tetragonal Co<sub>3</sub>Ni<sub>4</sub> (I4/mmm) | r²SCAN | formation energy 0.00 eV/atom
orthorhombic ScRuN (Pmma), ISPIN = 1 | r²SCAN | formation energy -1.29 eV/atom
La2VTe4 (P21/m) | r2SCAN+rVV10 | largest atomic moment 2.61 μB | magnetisation 0.00 T | lead of parallel spins over the best other order -29 meV per magnetic atom
rhombohedral BaCa<sub>2</sub>(AsO<sub>4</sub>)<sub>2</sub> (0001) (R-3) | r²SCAN | surface energy 0.60 J/m2
NiAlSi2P4 (I-42m) | r²SCAN | net magnetic moment 0.00 μB/atom
cubic UCo (Fd-3m) | r²SCAN | volume 14.8 Å³/atom; vs expt.: UCo (I213): volume 16.05 Å³/atom (diffraction)
hexagonal Cs<sub>8</sub>AuTl<sub>3</sub>In<sub>5</sub>Ga<sub>3</sub> (P6<sub>3</sub>) | r2SCAN+rVV10 | density 5.42 g/cm³ | energy above competing phases 26 meV/atom | cohesive energy 2.24 eV/atom
2H-BaMnO3 (P63/mmc) | HSE | calculated band gap 3.92 eV
triclinic (NH<sub>4</sub>)<sub>2</sub>Rb<sub>3</sub>Al<sub>4</sub>TaF<sub>22</sub> (P1) | HSE | net magnetic moment 0.00 μB/atom
orthorhombic FeCo<sub>5</sub>Ga<sub>6</sub> (Immm) | r²SCAN | bulk modulus 161 GPa
monoclinic Ag<sub>2</sub>BiGeO<sub>5</sub> (P2<sub>1</sub>/c) | r2SCAN+rVV10 | formation energy -0.97 eV/atom
tetragonal AgMgCdInTe<sub>4</sub> (I-4), light: sun, lifetime: 1, gap: HSE06, bands: semilocal | a photovoltaic cell's simulation (drift-diffusion, with HSE06's gap and AMSET on r2SCAN's bands) | cell efficiency in sunlight 18.1 % | open-circuit voltage in sunlight 0.75 V | short-circuit current per watt in sunlight 310 mA/W | fill factor in sunlight 78 %
Li7Nb2O9 (P-1) | r²SCAN | density 3.78 g/cm³ | energy above competing phases 53 meV/atom | cohesive energy 5.20 eV/atom
rock-salt chromium nitride (Fm-3m) | r²SCAN | volume 8.9 Å³/atom; vs expt.: volume 8.92 Å³/atom (diffraction)
Ba2MgIrO6 (R-3m), (01-12) surface | r²SCAN | surface energy 0.87 J/m2
tetragonal MgTi<sub>4</sub>Mn<sub>2</sub> (I4/mmm) | r²SCAN | largest atomic moment 3.57 μB | magnetisation 0.00 T | size of the spin polarisation at Fermi level 0.00 % | lead of parallel spins over the best other order -93 meV per magnetic atom
monoclinic MgGaAt<sub>5</sub> (C2/m) | r2SCAN+rVV10 | formation energy -0.60 eV/atom
cubic BaMn<sub>2</sub>Cr<sub>2</sub>F<sub>12</sub> (Pn-3m) | r²SCAN | formation energy -3.22 eV/atom
trigonal NiVTeS<sub>3</sub> (P3) | r2SCAN+rVV10 | formation energy -0.63 eV/atom
trigonal Fe<sub>2</sub>Pd<sub>3</sub>CuAl<sub>6</sub> (01-13) (P-3m1) | GGA-PBEsol | surface energy 1.81 J/m2
manganese orthotitanate spinel (Fd-3m) | r2SCAN+U | largest atomic moment 4.22 μB | magnetisation 0.00 T | lead of parallel spins over the best other order -33.1 meV per magnetic atom; vs expt.: saturation moment per atom 0.0643 μB (spinel); Mn2TiO4 (α, P4122): ordered moment 4.8 μB (for Mn, Mn II and Mn III sites, neutron diffraction)
rhombohedral AuInHfO<sub>5</sub> (R3m) | r²SCAN | volume 12.4 Å³/atom
tetragonal BaMg<sub>2</sub>In<sub>2</sub>N<sub>4</sub> (I4<sub>1</sub>/a) | r²SCAN | formation energy -0.58 eV/atom
monoclinic Cu<sub>2</sub>Be<sub>2</sub>GeO<sub>5</sub> (P2/c) | r²SCAN | density 4.67 g/cm³ | energy above competing phases 107 meV/atom | cohesive energy 5.14 eV/atom | states at Fermi level 0.03 per eV per atom